PtRb4As2 (R-3m), under 6 GPa by r2SCAN -> volume 31.8 Å³/atom
Al5P4As (R-3m) by r2SCAN -> volume 16.5 Å³/atom
Cu2BeGeS4 (Fmm2) by r2SCAN -> volume 17.1 Å³/atom
CuCo6Ti5 (Immm), uniaxial strain ε = +1.5% along [001] by MACE-MPA-0 (machine-learned potential) -> volume 12.9 Å³/atom
PbCu4SiS4Se2 (Cm) by r2SCAN -> volume 20.3 Å³/atom
CuAg2Co (P4/mmm) by r2SCAN -> volume 14.5 Å³/atom
GaBa2O3Br (P4/nmm), under 9 GPa by PET-OMat-S (machine-learned potential) -> volume 17.3 Å³/atom
SiO2 (silicon dioxide) (P6322) by MACE-MPA-0 (machine-learned potential) -> volume 16.3 Å³/atom; vs measured: SiO2 (P3221): volume 12.55 Å³/atom (diffraction)
Ni3Pt4VSi4 (Pm) by PBEsol -> volume 12.8 Å³/atom
W3C2 (Cmcm) by SevenNet-0 (machine-learned potential) -> volume 11.5 Å³/atom
C14H20AuF12N2O2 (P2/c) by r2SCAN+D4 -> volume 9.6 Å³/atom
PdNS2F6 (Cmmm) by rev-vdW-DF2 -> volume 14.6 Å³/atom
MoNb3Hf2N6 (Amm2), -1% equibiaxial strain in (001) by MACE-MPA-0 (machine-learned potential) -> volume 10.9 Å³/atom
Ni10SnSiSe4 (Cmmm), -0.8% uniaxial strain along [001] by rev-vdW-DF2 -> volume 14.7 Å³/atom
Sb4As2SeS2 (P-1), C2/m order by PBEsol -> volume 25.6 Å³/atom
cubic ZrO2 (Fm-3m) by r2SCAN -> volume 11.0 Å³/atom; vs measured: volume 10.99 Å³/atom (diffraction)
CCl2F2 (R-12) (Fdd2), under 4 GPa by HSE06+D3 -> volume 16.0 Å³/atom
BaSr5 (P4/mmm) by PBEsol+D3(BJ) -> volume 49.2 Å³/atom
NiBaSe2O8 (R-3) by LDA -> volume 12.7 Å³/atom
Al4GaB3N8 (P3m1) by r2SCAN+D3(BJ) -> volume 13.1 Å³/atom
Al2Ba3Ge2 (Immm) by PBEsol -> volume 30.7 Å³/atom
Ti2W2S5Se3 (P3m1) by rev-vdW-DF2 -> volume 19.3 Å³/atom
Hg5MgSeTe5 (P3m1) by r2SCAN -> volume 34.0 Å³/atom
WTl4O5 (I4) by HSE06 -> volume 18.7 Å³/atom
K2SnBr6 (I4/m) by r2SCAN -> volume 33.2 Å³/atom
Ba3MgTa2O9 (P-3m1) by PBEsol -> volume 13.5 Å³/atom; vs measured: volume 13.65 Å³/atom (diffraction)
Be2Hg2MgTe5 (R3m), under 2 GPa by PBEsol -> volume 28.0 Å³/atom
LiSrSeF (P4/nmm) by PET-MAD-S 1.6 (machine-learned potential) -> volume 19.2 Å³/atom
IrCrTe (Cmcm), under 6 GPa by HSE06+D3(BJ) -> volume 17.3 Å³/atom
VTiCSi (P-3m1), uniaxial strain ε = -0.8% along [0001] by PET-OMAD-S (machine-learned potential) -> volume 11.8 Å³/atom
Al3Co2 (P-3m1), -1% equibiaxial strain in (11-20) by r2SCAN -> volume 13.1 Å³/atom
Sn2ZnCdCs4 (C2/m) by PBEsol -> volume 43.0 Å³/atom